| formula | space group | system | experiment | theory | remark | result |
|---|---|---|---|---|---|---|
| 3R-CuLaO2 | - | - | volume 18.10 Å³/atom (diffraction) | HSE06+D3 | - | volume 17.6 Å³/atom |
| rock-salt ZrN | Fm-3m | (100) surface | ZrN (Fm-3m): work function 3.9 eV | DFT-r2SCAN | - | work function 2.10 eV |
| CrGdTeO6 | No. 163 | - | - | Boltzmann equation in r2SCAN+U | without scattering by spins | ratio of the best direction's lattice thermal conductivity to the worst's at 300 K by the Boltzmann equation in r2SCAN+U 1.23; lattice thermal conductivity in its worst direction at 300 K by the Boltzmann equation in r2SCAN+U 8.90 W/(m K); mean lattice thermal conductivity in r2SCAN+U at 300 K 10.24 W/(m K) |
| grossite Al4CaO7 | - | - | - | DFT-r2SCAN | - | lattice thermal conductivity in its best direction at 300 K by the Boltzmann equation in r2SCAN 12.23 W/(m K) |
| ScCrMn | Amm2 | - | - | G0W0@r2SCAN | - | lifetime of electrons at 2 eV by G0W0 3.6 fs; inelastic mean free path of electrons at 2 eV by G0W0 0.2 nm; inelastic mean free path of electrons at 5 eV by G0W0 0.2 nm; lifetime of holes at 2 eV by G0W0 4.7 fs; inelastic mean free path of holes at 2 eV by G0W0 0.3 nm |
| RbNb3O6(TeO3)2 | Pbcm | - | - | r2SCANh | - | energy of formation -2.28 eV/atom |
| Sr(SCN)2 | C2/c | - | - | r2SCAN+rVV10 | - | largest acousto-optic figure of merit for longitudinal sound 28.90 10⁻¹⁵ s³/kg; largest Brillouin figure n⁷p²/ρv 889.2 10⁻⁹ m² s/kg; change of the mean refractive index with pressure 28.14 10⁻³ per GPa; largest stress-optic coefficient 22.24 per TPa |
| calcium scandium oxide CaSc2O4 | No. 62 | - | - | Boltzmann equation in r2SCAN | - | share of the lattice thermal conductivity that is tunnelling between modes at 300 K by the Boltzmann equation in r2SCAN 9.72 %; ratio of the best direction's lattice thermal conductivity to the worst's at 300 K by the Boltzmann equation in r2SCAN 2.39; lattice thermal conductivity in its worst direction at 300 K by the Boltzmann equation in r2SCAN 4.78 W/(m K); mean width of the phonons, as a share of their frequency, at 300 K by the Boltzmann equation in r2SCAN 1.84 %; mean lattice thermal conductivity at 300 K by the Boltzmann equation in r2SCAN 7.02 W/(m K); mean lattice thermal conductivity in r2SCAN at 300 K in grains of 20 nm 3.84 W/(m K) |
| InZnAsSe | No. 31 | temperature: 600, bands: hse06, carriers: holes, doping: 19 | - | strained cells' levels (r2SCAN, without spin-orbit coupling) | - | holes' deformation potential 2.7 eV |
| potassium germanide KGe | No. 142 | - | - | r2SCAN's bands fitted to HSE06's (with spin-orbit coupling) | - | band gap of the bands used, in HSE06 with spin-orbit coupling 1.48 eV |
| barium magnesium oxide Ba2MgO3 | No. 15 | - | - | DFT-HSE06 | - | calculated band gap 5.08 eV |
| RbRhBi3 | P21/m | - | - | r2SCAN+rVV10, for the best-conducting or the mean polarisation | above a zero of ε1 at 1.53 eV that is too damped to count | energy of the lowest plasmon for the best-conducting or the mean polarisation 10.58 eV |
| bismuth iron aluminum oxide Bi2Fe2Al2O9 | No. 55 | - | - | Boltzmann equation in r2SCAN+U | without scattering by spins | ratio of the best direction's lattice thermal conductivity to the worst's at 300 K by the Boltzmann equation in r2SCAN+U 1.37; lattice thermal conductivity in its worst direction at 300 K by the Boltzmann equation in r2SCAN+U 4.92 W/(m K); mean lattice thermal conductivity at 300 K by the Boltzmann equation in r2SCAN+U 5.87 W/(m K) |
| intermetallic Mg2RhAg | No. 123 | - | - | DFT-r2SCAN | - | energy of formation -0.38 eV/atom |
| hafnium zirconium carbide Hf4ZrC4 | No. 87 | - | - | Eliashberg theory (on r2SCAN's linear response, with PBEsol's spin-orbit correction) | - | Sommerfeld coefficient γ in r2SCAN, with any correction for spin-orbit coupling 5.47 mJ/(mol K²); superconducting temperature by anisotropic Eliashberg theory in r2SCAN, with any correction for spin-orbit coupling 0.0 K; electron-phonon coupling λ 0.27; superconducting temperature by isotropic Eliashberg theory 0.0 K; product of λ and the phonons' mean square energy in r2SCAN, with any correction for spin-orbit coupling 637 meV²; logarithmic mean energy of the phonons that couple in r2SCAN, with any correction for spin-orbit coupling 34.4 meV |
| Y5TeS5 | No. 12 | - | - | the Boltzmann equation for a metal (r2SCAN, scaled by Ziman's formula, with PBEsol's spin-orbit correction) | - | phonon-limited resistivity at 77 K by Ziman's formula in r2SCAN, with any correction for spin-orbit coupling 6.41 μΩ cm |
| CdAg2SiSe4 | No. 121 | - | - | r2SCANh | - | electronic permittivity 6.54; lowest optical vibration at Γ 30 cm⁻¹; highest vibration at Γ, with the longitudinal shift 432 cm⁻¹ |
| InMg2SbO6 | No. 146 | - | - | DFT-HSE06 | - | calculated band gap 4.47 eV |
| FeNi2SbO6 | No. 146 | (10-17) facet | - | r2SCAN+U | - | surface energy 1.27 J/m2 |
| yttrium iron silicide Y2FeSi2 | No. 12 | - | - | DFT-r2SCAN | - | energy of formation -0.70 eV/atom |
| chromium tantalum oxide Cr3Ta8O24 | No. 10 | - | - | r2SCAN+U | - | calculated band gap 0.00 eV |
| Al2GeS | I-42d | - | - | strained cells' stresses (r2SCAN) | - | longitudinal modulus, as AMSET was given it 120 GPa |
| Cs2Sb4O11 | C2/m | - | volume 15.99 Å³/atom (diffraction) | DFT-HSE06 | - | volume 16.2 Å³/atom |
| rubidium tungsten oxide Rb2WO4 | No. 12 | temperature: 900, carriers: electrons, doping: 19 | - | r2SCAN's bands with HSE06's correction to the gap (with spin-orbit coupling) | - | calculated band gap with spin-orbit coupling 6.17 eV |